rhombohedral ordered Ge0.4Sn0.6 [R3m], (0001) plane strained biaxially by +4.5%
functional: r²SCAN
volume per atom: 32.3 Å³ per atom

hexagonal TeAsCl [P6_3mc]
functional: r2SCAN+D3(BJ)
effective mass of electrons: 0.21 mₑ

orthorhombic TaNbFe [Imma]
functional: HISS
volume per atom: 15.4 Å³ per atom

trigonal TiWTaC3 [P3m1]
functional: GGA-PBEsol
lowest zone-center optical phonon frequency (negative if imaginary): 95.45 cm⁻¹

hexagonal CuZnGa [P-62m]
functional: GGA-PBEsol
remark: without LO-TO splitting
highest Γ-point phonon frequency: 215 cm⁻¹

monoclinic PbZn3Se2Te2 [Pm]
functional: r²SCAN
enthalpy of formation: -0.56 eV atom⁻¹

CaFeOS [P21], +2.4% biaxial strain in the (100) plane
functional: HISS
theoretical Eg: 3.95 eV
expt.: unstrained CaFeOS (polar hexagonal layered, CaZnOS type, P63mc): band gap = 1.43 eV (powder, diffuse reflectance UV-visible spectroscopy)

tetragonal Pt2Si, under uniaxial strain of -1% in the [001] direction
functional: HSE06
D(E) averaged from about 0.2 eV below to about 0.2 eV above EF: 0.212 states/eV per atom
⟨vF⟩: 12.04 10⁵ m/s
total energy per atom referenced to zero strain: 1.090 meV/atom
σ (uniaxial, tension positive): -1.946 GPa

trigonal VSeTe [P3m1]
functional: rVV10
theoretical Eg: 0.00 eV

orthorhombic GaAlBSb3 [Imm2]
functional: HSE06
crystal density: 5.213 g/cm³
average nearest-neighbor distance: 2.499 Å
length of lattice vector a: 4.094 Å
lattice constant b: 4.109 Å
lattice parameter c: 17.90 Å
Sb-site bond length averaged over the 4 nearest neighbours: 2.540 Å

orthorhombic Rb2PtO2 [Immm]
functional: EV93
orientationally averaged effective hole mass (harmonic average): 1.654 mₑ

trigonal ordered ZrS1.5Se0.5 [P-3m1]
functional: HSE06+D3(BJ)
enthalpy of formation: -1.78 eV atom⁻¹

AlNiCu2 [Pmm2]
functional: r2SCAN+rVV10
volume per atom: 11.6 Å³ per atom

tetragonal MgAu2Sn [P4/mmm]
functional: PET-OMAD-S (machine-learned potential)
volume per atom: 19.0 Å³ per atom

tetragonal ordered InP0.4Sb0.6 [I-4m2]
functional: HISS
theoretical Eg: 0.61 eV

PtCl2Br2 [P2/m]
functional: r2SCAN+D3(BJ)
remark: doubtful
enthalpy of formation: -0.58 eV atom⁻¹

Sr5MgO6 [C2/m]
functional: HSE06
theoretical direct band gap: 5.036 eV

rhombohedral MgPb3Se3Te [R3m]
functional: GGA-PBEsol
elastic-constant Debye temperature TD: 133.2 K

orthorhombic Pt2Pd2Zn [Immm]
functional: PET-OMat-S (machine-learned potential)
GH: 48.39 GPa
VRH Young's modulus: 133.2 GPa
VRH Poisson's ratio: 0.377
longitudinal acoustic velocity (polycrystalline average): 4.086 km/s
aggregate shear-wave velocity VS: 1.817 km/s
elastic-constant Debye temperature TD: 246.7 K

rhombohedral LaPdCu2 [R3m]
functional: GGA-PBEsol
lowest zone-center optical phonon frequency (negative if imaginary): 73.90 cm⁻¹

monoclinic Li2NaInI4 [P2/m]
functional: r²SCAN
crystal density: 4.162 g/cm³
average nearest-neighbor distance: 3.117 Å
length of lattice vector a: 7.783 Å
lattice constant b: 4.456 Å
lattice parameter c: 8.010 Å
angle between the a and c axes of the conventional cell: 108.7 deg

tetragonal InGa5P6 [P-4m2]
functional: GGA-PBEsol
theoretical direct band gap: 1.384 eV

cubic MgZrNi2 [Fm-3m]
functional: HSE06
D(E) averaged from about 0.2 eV below to about 0.2 eV above EF: 0.533 states/eV per atom
⟨vF⟩: 6.238 10⁵ m/s

rhombohedral HgZn3S2Te2 [R3m]
functional: GGA-PBEsol
remark: without LO-TO splitting
highest Γ-point phonon frequency: 320 cm⁻¹

trigonal InGaPBi [P3m1]
functional: GGA-PBEsol
lowest zone-center optical phonon frequency (negative if imaginary): 33.39 cm⁻¹

tetragonal TiV2Sb [P4_2/mmc]
functional: BEEF-vdW
D(E) averaged from about 0.2 eV below to about 0.2 eV above EF: 1.439 states/eV per atom

trigonal Hg6SSe5 [P3m1]
functional: AM05
volume per atom: 29.1 Å³ per atom

ScPtAs [F-43m]
functional: PET-OMAD-S (machine-learned potential)
enthalpy of formation: -1.12 eV atom⁻¹

D022 NbPd3 [I4/mmm], +1.8% shear deformation between [110] and [001]
functional: r²SCAN
D(E) averaged from about 0.2 eV below to about 0.2 eV above EF: 0.453 states/eV per atom
⟨vF⟩: 4.744 10⁵ m/s
total energy per atom referenced to zero strain: 1.735 meV/atom
shearing stress (τ): 2.026 GPa

orthorhombic V5Pd [Cmmm]
functional: SOGGA11
volume per atom: 14.3 Å³ per atom

tetragonal ZrTiCu2Si4 [P4mm]
functional: GGA-PBEsol
room-temperature resistivity: 28.7 micro-ohm cm

Mg3Y3AuSi2 [P-62m]
functional: PET-OMat-S (machine-learned potential)
lowest zone-center optical phonon frequency (negative if imaginary): 94.33 cm⁻¹